When a Pt9Zn2Sb(001) slab (space group P4/mmm) is calculated with RPBE (remark: on (001), next to Pt), the RPBE dissociative adsorption energy of H2 (adjacent fragments) is -0.37 eV.

When half-Heusler MnPdSb (space group F-43m) is calculated with r2SCAN, the formation energy E_f of the most favorable swap defect between two different elements is 1.71 eV.

We ran r2SCAN on Mn2Pt6B (space group Fm-3m) and found that its D_calc is 16.35 g/cm³, its energy relative to competing phases is -38 meV per atom, its cohesive energy per atom is 5.73 eV/atom and its N(EF) is 0.41 per eV per atom.

When a praseodymium dodecaboride(331) slab (space group Fm-3m) is calculated with r2SCAN, the surface formation energy is 2.7 J m⁻².

When SbB3O6 (space group C2) is calculated with r2SCAN, the D_calc is 3.76 g/cm³, the energy relative to competing phases is -26 meV per atom and the cohesive energy per atom is 6.10 eV/atom.

When Ag8Zn4MnSc3F28 (space group Pm) is calculated with r2SCAN (remark: the magnetic order is undecided), the magnetic moment is 0.1 μB/atom.

When CaTi2SnO6 (space group Pmc21) is calculated with DD-RSH-CAM with spin-orbit coupling, the theoretical Eg is 3.1 eV.

We ran RPBE on LiPb3 (space group I4/mmm) (remark: +0.22 eV on another face) and found that its E_ads(H) from RPBE is 0.55 eV.

We ran r2SCAN+rVV10 on InSbSe3 (space group Pnma) and found that its formation energy from the elements is -0.5 eV/atom.

We ran r2SCAN on NiSi31B16P16 (space group C2) and found that its volume is 15 Å^3/atom.

When the (11-20) surface of ZrNb2Fe9 (space group R-3m) is calculated with r2SCAN, the surface formation energy is 2.6 J m⁻².

We ran r2SCAN on D03 Fe3Ga and found that its volume is 12 Å^3/atom. When Fe3Ga (Pm-3m) is measured, the volume is 12.45 Å³/atom (diffraction).

We ran HSE06 on BaZn2O3 (space group Pna21) and found that its theoretical Eg is 3.6 eV.

We ran r2SCAN+rVV10 on Sc3Te2S (space group C2/m) and found that its D_calc is 5.20 g/cm³, its energy relative to competing phases is 68 meV per atom, its cohesive energy per atom is 5.01 eV/atom and its N(EF) is 0.36 per eV per atom.

We ran HSE06 on Ba3Ti2O7 (space group Fmm2) and found that its theoretical minimum direct band gap is 4.06 eV.

When a neutral S vacancy in PtGeS (space group Pca21) is calculated with r2SCAN+rVV10, the net magnetic moment of the vacancy supercell relative to the pristine supercell is 0.00 Bohr magnetons.